PbZrP2O8 (space group P-3m1) / r2SCANh+SOC / calculated direct gap Eg,dir 5.078 eV
HfZr2SnO8 (space group P-42m, no. 111) / MACE-MPA-0 (machine-learned potential) / C44 21.39 GPa / ν_VRH 0.410 / vL (polycrystal) 6.161 km s⁻¹ / polycrystalline shear wave velocity 2.410 km s⁻¹ / Debye characteristic temperature from elastic data 359.7 K
RuSn2 (space group I4/mcm), -2% biaxial strain in the (110) plane / BEEF-vdW / V/N 19.8 Å³ per atom; vs experiment: unstrained RuSn2 (I4/mcm): volume = 19.37 Å³/atom (diffraction)
tetragonal yttrium niobate / WC / enthalpy of formation -3.42 eV atom⁻¹
Au2HgGeTe4 (space group I-42m, no. 121) / PET-MAD-S 1.6 (machine-learned potential) / lowest q = 0 optical phonon frequency ν_opt (minus sign if imaginary) 10.46 cm^-1
Sr2InO3Cl (space group P4/nmm) / r2SCAN+D3(BJ) (remark: without LO-TO splitting) / highest phonon wavenumber at q = 0 (without LO–TO splitting) 636 cm^-1
HfTi3Ga2N2 (space group P3m1, no. 156) / DFT-r2SCAN / calculated bandgap 0.00 eV
Ba2RuRhGe2 (space group P-4m2, no. 115) / DFT-HSE06 (remark: doubtful: it includes the strain energy of another functional's geometry) / enthalpy of formation -0.68 eV atom⁻¹